Computed values

Ga2AlP3 in Cmc21, Cmc21 order with 33% unlike pairs by GGA-PBEsol => V/N 20.2 Å³ per atom
Bi1 Sc1 Se2 Te1 in R3m by optB88-vdW => V/N 29.3 Å³ per atom
Zr3TiNb2N6 in Pm by GGA-PBE => mean density of states in a window of roughly ±0.4 eV centred on EF 0.385 states/eV per atom
α-CuInSe2 by GGA-PBE => a-axis lattice constant 5.860 angstrom, c-axis length 11.79 angstrom, density 5.515 g cm⁻³, average nearest-neighbor distance 2.494 angstrom, shortest bond length from Se to its first coordination sphere 2.441 angstrom, maximum first-shell bond length around selenium 2.653 angstrom; vs expt.: a = 5.789, c = 11.612 Å (chalcopyrite, 298 K), density 5.65 g/cm³ (chalcopyrite)
Al2 C1 O1 Zr4 in P-3m1 by GGA-PBEsol => a-axis lattice constant 3.246 angstrom, c-axis length 14.38 angstrom, density 5.653 g cm⁻³, average nearest-neighbor distance 2.438 angstrom
N1 Nb1 in Fm-3m by r²SCAN => V/N 11.0 Å³ per atom; vs expt.: volume 10.47 Å³/atom (diffraction)
Cd1 F1 Mg1 N1 in P3m1, P = 1.5 GPa by MACE-MPA-0 (machine-learned potential) => wavenumber of the lowest-lying optical phonon at the Brillouin zone centre (negative if imaginary) 68.93 cm-1
Ge3Si5 in Amm2, -2.4% uniaxial strain along [010] by Tersoff (force field) => wavenumber of the lowest-lying optical phonon at the Brillouin zone centre (negative if imaginary) 122.8 cm-1
GeBi2Sb2Te7 in P3m1 by rVV10 (remark: doubtful: the gap is so narrow that the bands may be inverted) => orientationally averaged effective hole mass (harmonic average) 0.075 m0
Ge4 S2 Se1 Te1 in Pm by GW (G₀W₀@PBEsol) (remark: doubtful: the step to a band edge, which was taken from another method's bands, may not hold here) => theoretical direct gap Eg,dir 0.447 eV
NbCrC in P3m1 by SevenNet-l3i5 (machine-learned potential) => elastic constant C44 40.10 GPa, polycrystalline Poisson's ratio ν (Hill average) 0.388, longitudinal sound velocity vl (polycrystalline) 6.284 km/s, polycrystalline shear wave velocity 2.685 km/s, Debye temperature from elastic constants 391.5 K
rock-salt ZrN in Fm-3m by GGA-PBEsol => mean density of states in a window of roughly ±0.2 eV centred on EF 0.327 states/eV per atom, Fermi-surface average of vF 10.35 10⁵ m/s
alpha-Cs3Sb2Cl9 in P321, -0.75% biaxial strain in the (11-20) plane by GGA-PBE => CBM effective mass 1.04 m0
ordered Hf0.5Zr0.5N in P4/mmm, P = 3 GPa by SevenNet-0 (machine-learned potential) => V/N 11.9 Å³ per atom
PbSn4S5 in I4/mmm by SCAN => formation energy from the elements -0.43 eV atom⁻¹
CuPt-ordered Ga2PAs in R3m by GGA-PBEsol => V/N 21.3 Å³ per atom
Ga1 In2 S3 Se1 in P3m1, uniaxial strain ε = +4.5% along [11-20] by r2SCAN+D3(BJ) => a-axis lattice constant 3.907 angstrom, c-axis length 12.63 angstrom, density 4.558 g cm⁻³, average nearest-neighbor distance 2.462 angstrom, maximum first-shell bond length around sulfur 2.731 angstrom, average transverse strain -2.100 %
C1 Si1 in P6_3/mmc by non-SCC DFTB (tight binding) => V/N 11.5 Å³ per atom; vs expt.: C1 Si1 (R3m): volume 10.35 Å³/atom (diffraction)
Hf4 Sn3 in P6/mmm by GGA-PBEsol => formation energy from the elements -0.13 eV atom⁻¹
B2 Co2 K2 O7 in P-31c by PBE+U => magnetic moment per atom 0.00 μB per atom
Al1 Bi2 Cu12 Zn1 in P-6m2, -2.4% [11-20] uniaxial strain, lateral dimensions fixed by PET-MAD-S 1.6 (machine-learned potential) => strain energy 3.685 meV/atom, uniaxial stress (tension positive) -3.676 GPa
Cr3Ag4CuO8 in P2 by PBE+U => V/N 11.8 Å³ per atom
Cr1 N2 Zr1 in R-3m by WC => mean density of states in a window of roughly ±0.2 eV centred on EF 0.210 states/eV per atom, Fermi-surface average of vF 6.246 10⁵ m/s, spin polarization P close to the Fermi level -88.52 %, max. atomic spin moment ms 2.011 μB
AlGaO3 in R3c by r²SCAN => V/N 9.0 Å³ per atom
As1 Nb1 P1 Ta1 in Imm2, +1.5% (001) biaxial strain, out-of-plane dimension fixed by GGA-PBE (remark: doubtful: the average over energy may be far from the value at the Fermi level itself, and can even change the other way) => mean density of states in a window of roughly ±0.2 eV centred on EF 0.180 states/eV per atom
Ag1 Gd2 Ge2 in P4/mbm by GGA-PBE => formation energy from the elements -0.71 eV atom⁻¹
elpasolite Cs2LiLuCl6 by HSE06@PBE => theoretical band gap 6.88 eV
Br5 Cs1 F1 Pd1 Rb1 in Imm2 by LDA (remark: doubtful) => orientationally averaged effective hole mass (harmonic average) 1.083 m0
La1 Li6 P4 Y1 in P2/m by GGA-PBE (remark: doubtful) => CBM effective mass 0.28 m0
AgIn in P3m1, +0.8% uniaxial strain along [0001] by GGA-PBEsol (remark: doubtful) => mean density of states in a window of roughly ±0.2 eV centred on EF 0.313 states/eV per atom
ordered TaSi0.5Ge0.5 in Pmmm by PW91 => mean density of states in a window of roughly ±0.2 eV centred on EF 0.441 states/eV per atom
Al2 Ga2 Sr1 in P-3m1 by GGA-PBE (remark: doubtful: the k-mesh, or the interpolation on it, may be too coarse) => V/N 24.8 Å³ per atom